First-principles data

r2SCAN0 predicts that EuCdGeSe₄ in No. 40 has a theoretical E_gap of 2.90 eV. As measured, it has a band gap of 2.25 eV (orthorhombic).
r2SCAN0 predicts that Na₃Sn₂ClF₆ in No. 167 has a theoretical E_gap of 5.22 eV. Experiment gives it a band gap of 3.88 eV (UV-vis-NIR diffuse reflectance).
HSE gives strontium boride (SrB₆) in No. 221 a theoretical E_gap of 0.44 eV. Measurements on it find a band gap of 1.15 eV (cubic hexaboride, single crystal, ARPES).
revTPSS predicts that BiMn₂O₅ in No. 55 has a theoretical E_gap of 1.07 eV. When it is measured, the band gap is 1.2 eV (approximate value).
B3LYP gives disodium sulfate-V a theoretical E_gap of 7.17 eV.
HSE06+D3 gives cadmium germanium diphosphide chalcopyrite a theoretical E_gap of 1.95 eV. Experiment gives CdGeP2 (I-42d) a band gap of 1.72 eV (chalcopyrite, 300 K, direct, undoped).
r2SCAN0 predicts that akimotoite (magnesium metasilicate) has a theoretical E_gap of 9.76 eV. As measured, MgSiO3 (enstatite, Pbca) has a band gap of 8.8 eV (300 K, normal-incidence specular reflectance).
HSEsol predicts that orthorhombic samarium orthochromite (remark: 4f levels left out) has a theoretical E_gap of 4.28 eV.
r2SCANh predicts that TbScO3 in Pnma (remark: 4f levels left out) has a theoretical E_gap of 6.05 eV. Measurements on TbScO3 (Pnma) find an optical gap of 5.61 eV (extrapolated as a direct edge, at an unstated temperature, by spectroscopic ellipsometry, on a film).
r2SCAN0 gives rock-salt rubidium hydride in No. 225 a theoretical E_gap of 4.83 eV. Experiment gives it a band gap of 4.91 eV (powder, optical transmission).
RPBE gives gadolinium orthoaluminate perovskite in No. 62 a theoretical E_gap of 3.31 eV. Experiment gives it an optical gap of 7.08 eV (host exciton energy).
HSE predicts that Ag₂VI₃O₁₁ in No. 61 has a theoretical E_gap of 2.72 eV.